Simulation summary

With PBE, we obtain for hexagonal LiNaTe in P63/mmc, No. 194 a cell volume per atom of 25.2 Å^3/atom. As measured, LiNaTe (Pnma) has a volume of 25.07 Å³/atom (diffraction). With r²SCAN+rVV10, we obtain for orthorhombic FeMnCsTe3 in C2221, No. 20 a cell volume per atom of 32.6 Å^3/atom. Calculations on orthorhombic TaNi2Te2 in Pnma, No. 62 with PBE yield a cell volume per atom of 20.7 Å^3/atom. In the lab, it shows a volume of 19.68 Å³/atom (diffraction). With r2SCAN, we obtain for Ca4FeSe5 in R-3m a cell volume per atom of 24.4 Å^3/atom. With r2SCAN, we obtain for Cs2MnCrS4 in Imm2 a cell volume per atom of 30.9 Å^3/atom. Calculations on orthorhombic dysprosium triiodide in Cmcm, No. 63 with rev-vdW-DF2 yield a cell volume per atom of 35.7 Å^3/atom. With r²SCAN+U, we obtain for orthorhombic CoLiP3O9 in P212121, No. 19 a cell volume per atom of 11.0 Å^3/atom. With r2SCAN, we obtain for monoclinic FeCuCs3O4 in C2/c, No. 15 a cell volume per atom of 20.7 Å^3/atom. With r2SCAN, we obtain for monoclinic TaRuAg2O6 in P21/c, No. 14 a cell volume per atom of 11.6 Å^3/atom. With r²SCAN+U, we obtain for monoclinic SnCrKO4 in Pm, No. 6 a cell volume per atom of 14.8 Å^3/atom. Calculations on tetragonal Rh2SrSb2 in I4/mmm, No. 139 with r2SCAN yield a cell volume per atom of 22.9 Å^3/atom. Calculations on cubic CrAuCs2Cl6 in Fm-3m, No. 225 with r²SCAN+U+rVV10 yield a cell volume per atom of 26.1 Å^3/atom. With r2SCAN, we obtain for triclinic V2MnMgO6 in P1, No. 1 a cell volume per atom of 10.1 Å^3/atom. Calculations on hexagonal Nb3Li5O6F3 in P-62m, No. 189 with r2SCAN yield a cell volume per atom of 10.0 Å^3/atom. With r²SCAN+rVV10, we obtain for tetragonal calcium thioaluminate in I-4, No. 82 a cell volume per atom of 22.5 Å^3/atom. Calculations on hexagonal Al2Au3Ca in P6/mmm, No. 191 with r2SCAN yield a cell volume per atom of 19.5 Å^3/atom. Calculations on Mn2Co4GaP in P4/mmm with r2SCAN yield a cell volume per atom of 11.1 Å^3/atom. Calculations on triclinic Li2BeC2O6 in P1, No. 1 with HSE06 yield a cell volume per atom of 9.7 Å^3/atom. Calculations on monoclinic TaCsB2O6 in Cm, No. 8 with r²SCAN+rVV10 yield a cell volume per atom of 14.5 Å^3/atom. In experiments on TaCsB2O6 (Pmn21), the volume is 14.41 Å³/atom (diffraction). Calculations on tetragonal GaFeNaF6 in P42nm, No. 102 with r2SCAN yield a cell volume per atom of 12.0 Å^3/atom. Calculations on orthorhombic chromous orthosilicate in Fddd, No. 70 with HSE06 yield a cell volume per atom of 11.2 Å^3/atom. Measurements on it find a volume of 10.89 Å³/atom (diffraction). Calculations on trigonal Ta4HfGe3B in P-31m, No. 162 (no spin) with PBE yield a cell volume per atom of 15.7 Å^3/atom. With r²SCAN+U, we obtain for monoclinic VSn3Sr4O12 in P21/c, No. 14 a cell volume per atom of 12.8 Å^3/atom. Calculations on NbBr4 in I4122 (no spin) with r²SCAN+rVV10 yield a cell volume per atom of 28.3 Å^3/atom. Experimentally, NbBr4 (C2/m) has a volume of 28.93 Å³/atom (298 K, diffraction). With r2SCAN, we obtain for Rh3Pt6B in P31m a cell volume per atom of 14.2 Å^3/atom. With r²SCAN+rVV10, we obtain for rhombohedral Y2Li3AsP2 in R-3m, No. 166 a cell volume per atom of 18.1 Å^3/atom. With vdW-DF-cx, we obtain for monoclinic TiAs2S5 in C2, No. 5 a cell volume per atom of 20.9 Å^3/atom. Calculations on hexagonal Mo2Cu2KCl9 in P-6, No. 174 with r2SCAN yield a cell volume per atom of 25.9 Å^3/atom. With r2SCAN, we obtain for cubic ReHgCuO4 in F-43m, No. 216 a cell volume per atom of 22.1 Å^3/atom. Calculations on orthorhombic Ga2Co6Nb3Si in Immm, No. 71 with r2SCAN yield a cell volume per atom of 12.8 Å^3/atom. Calculations on tetragonal Mn2KSb2 in I4/mmm, No. 139 with r2SCAN yield a cell volume per atom of 27.0 Å^3/atom. With r²SCAN+rVV10, we obtain for orthorhombic Hg3BaSe4 in I222, No. 23 a cell volume per atom of 29.3 Å^3/atom.